First-principles data

## orthorhombic Cu2GeTe3 (Imm2), -0.75% strain applied along the [001] axis
DFT (r2SCAN) results
electronic density of states near the Fermi level (within about 0.2 eV): 0.158 states/eV per atom
energy difference ΔE with respect to the unstrained lattice: 0.212 meV per atom
uniaxial normal stress (compression negative): -0.300 GPa

## tetragonal Cs2MgPbS4 (cesium magnesium lead sulfide) (I-42m)
DFT-PBEsol results
calculated band gap E_g: 1.48 eV

## rhombohedral Li3VS3Se (R3m)
hybrid DFT (HSE06) results
frequency of the lowest Γ-point optical mode (negative values denote imaginary frequencies): 71.71 cm-1

## monoclinic Mg2LiAlSe4 (magnesium lithium aluminum selenide) (Cm)
mTASK results
remark: doubtful
hole conductivity effective mass (directional harmonic mean): 1.292 m_e

## trigonal Al6NP5 (P3m1)
DFT-PBEsol results
calculated band gap E_g: 0.67 eV

## CsRb4Cl5 (Immm)
hybrid DFT (HSE06) results
ρ: 2.827 g/cm3
mean NN distance: 3.329 angstrom
cell parameter a: 4.756 angstrom
b-axis length: 6.754 angstrom
lattice parameter c: 23.84 angstrom
average distance from Cl to its 6 nearest neighbors: 3.372 angstrom

## ScAlSi2O7 (C2)
r2SCAN+rVV10 results
cell volume per atom: 10.4 A^3/atom

## half-Heusler NbIrGe
DFT-PBEsol results
cell volume per atom: 17.6 A^3/atom
experimental value: NbIrGe (Pnma): volume = 15.52 Å³/atom (diffraction)

## 3R-NbSe2 (R3m)
r2SCAN+D3(BJ) results
remark: without LO-TO splitting
maximum zone-center phonon frequency (no LO-TO splitting): 285 cm-1

## orthorhombic PbMgSnTe3 (lead magnesium tin telluride) (Imm2)
AM05 results
cell volume per atom: 31.0 A^3/atom

## Mg3Cd3Pt4Au2 (I4/mmm)
DFT (r2SCAN) results
electronic density of states near the Fermi level (within about 0.4 eV): 0.264 states/eV per atom
ω_max(Γ) of the simulation cell: 263.6 cm-1

## orthorhombic Au3Pd2 intermetallic (Immm)
DFT-PBEsol results
electronic density of states near the Fermi level (within about 0.2 eV): 0.419 states/eV per atom

## tetragonal SrAl2S4 (strontium aluminum sulfide) (I422), ε_biax = +1.6% in the (110) plane
DFT (r2SCAN) results
cell parameter a: 7.516 angstrom
lattice parameter c: 5.989 angstrom
ρ: 2.650 g/cm3
mean NN distance: 2.397 angstrom
shortest Sr nearest-neighbour distance: 3.176 angstrom
maximum first-shell Sr–neighbour separation r_max: 3.216 angstrom

## orthorhombic NbGa intermetallic (Cmcm)
hybrid DFT (HSE06) results
frequency of the lowest Γ-point optical mode (negative values denote imaginary frequencies): 89.91 cm-1

## orthorhombic CdMgS2 (cadmium magnesium sulfide) (Pmn21)
DFT (r2SCAN) results
frequency of the lowest Γ-point optical mode (negative values denote imaginary frequencies): 50.31 cm-1
average high-frequency dielectric constant: 4.514
mean long-wavelength refractive index: 2.125

## RbNa2TeH (P4/mmm)
MACE-MPA-0 (machine-learned potential) results
single-crystal elastic constant C44: 7.21 GPa
Poisson's ratio ν_H in the Hill approximation: 0.288
polycrystalline P-wave velocity: 3.479 km s⁻¹
v_t (polycrystal): 1.898 km s⁻¹
Debye temperature Θ_D from the average sound velocity: 212.0 K